Compound, Space group, System, Functional, Remark, Result, measured
211 MAX phase AlV2C, -, at 3 GPa, LDA, -, cell volume per atom 11 Å³/atom, -
KSr2V3O10, P4/mmm, -, r2SCAN, -, magnetization M 0.0 μ_B/atom, -
fcc Ni, -, ferromagnetic configuration, r2SCAN, -, density of electronic states g(E) within roughly 0.4 eV on either side of the Fermi level 1.210 states/eV per atom; spin polarization ratio near the Fermi energy -75.93 %; largest single-site spin moment (m_max) 0.742 Bohr magnetons, "Ni (Fm-3m): ordered moment = 0.6 μB (for Ni, reduced to saturation at 0 K)"
Nb2Fe2O7, Ima2, -, r2SCAN, -, magnetization M 0.0 μ_B/atom, -
GaAlO3, Cm, -, MACE-MPA-0+D3(BJ) (machine-learned potential), -, E_f -2.6 eV/atom, -
InAuSn2, Fm-3m, -, PBEsol, doubtful, density of electronic states g(E) within roughly 0.2 eV on either side of the Fermi level 0.422 states/eV per atom; average v_F 7.483 10⁵ m/s, -
NiCo2CuAl2, P-4m2, -, AM05, -, density of electronic states g(E) within roughly 0.4 eV on either side of the Fermi level 1.276 states/eV per atom; spin polarization ratio near the Fermi energy -11.65 %; largest single-site spin moment (m_max) 1.684 Bohr magnetons, -
LiHS, Pcca, -, r2SCAN, -, E_f -0.9 eV/atom, LiHS (phase not stated): formation enthalpy = -60.1 kcal/mol (298 K)
LaBi, Fm-3m, -, PBEsol, without LO-TO splitting, maximum zone-center phonon frequency (no LO-TO splitting) 109 1/cm, -
YLaMgO4, I4mm, -, TPSS, -, electron band mass 0.53 mₑ, -
NbTiN2, C2/m, "ε_[010] = +0.75%, uniaxial", PBEsol, -, density of electronic states g(E) within roughly 0.2 eV on either side of the Fermi level 0.406 states/eV per atom; total energy per atom referenced to zero strain 0.644 meV atom⁻¹; uniaxial stress (tension positive) 2.975 GPa, -
ordered BaZr0.5Hf0.5O3, P4/mmm, relaxed from Pmmm, PBE, -, cell volume per atom 15 Å³/atom, -
Sn3Ag6Au5, P3m1, -, PBE, doubtful: it includes the strain energy of another functional's geometry, E_f 0.1 eV/atom, -
ordered Sn0.5Ge0.5O2, Cmmm, "ε_[100] = +0.5%, uniaxial", PBE, -, frequency of the lowest Γ-point optical mode (negative values denote imaginary frequencies) 122.5 1/cm, -
Mg3Zn2O5, R-3m, -3% biaxial strain in the (0001) plane, PBE, -, length of lattice vector a 2.940 Å; c lattice constant 37.67 Å; calculated density 5.011 g/cm³; average nearest-neighbor distance ⟨d_NN⟩ 2.103 Å; minimum distance from O to its nearest neighbors 2.085 Å; maximum first-shell bond length around oxygen 2.140 Å, -
ZnHg2Te3, C2, "(100) biaxial strain, ε = +1%", PBEsol, without LO-TO splitting, maximum zone-center phonon frequency (no LO-TO splitting) 195 1/cm, -
SnSi11, C2, in the GeSi11 lattice, LDA, doubtful: the gap is so narrow that the bands may be inverted, electron band mass 0.32 mₑ, -
L10 ZnPd, P4/mmm, "ε_[100] = -2%, uniaxial", PW91, -, density of electronic states g(E) within roughly 0.2 eV on either side of the Fermi level 0.215 states/eV per atom; average v_F 11.33 10⁵ m/s; total energy per atom referenced to zero strain 4.182 meV atom⁻¹; uniaxial stress (tension positive) -3.829 GPa, -
Bi3Ca2Ba3, P-4m2, -, PBE, -, cell volume per atom 42 Å³/atom, -
CuInSe2, R3m, -, PBE, -, density of electronic states g(E) within roughly 0.2 eV on either side of the Fermi level 0.151 states/eV per atom; average v_F 2.864 10⁵ m/s, -
Bi2CuAgLi4, R3m, -, PBEsol, -, density of electronic states g(E) within roughly 0.2 eV on either side of the Fermi level 0.063 states/eV per atom, -
ScNbC2, P4/mmm, -, PBEsol, without LO-TO splitting, maximum zone-center phonon frequency (no LO-TO splitting) 618 1/cm, -
Zr2PbBaO6, Pmm2, "ε_[001] = -1.5%, uniaxial", LDA, doubtful, average nearest-neighbor distance ⟨d_NN⟩ 2.155 Å; minimum distance from Ba to its nearest neighbors 2.844 Å, -
Rb2SrCaBr6, P21/c, -, SevenNet-0 (machine-learned potential), -, bulk modulus B_0 16 GPa, -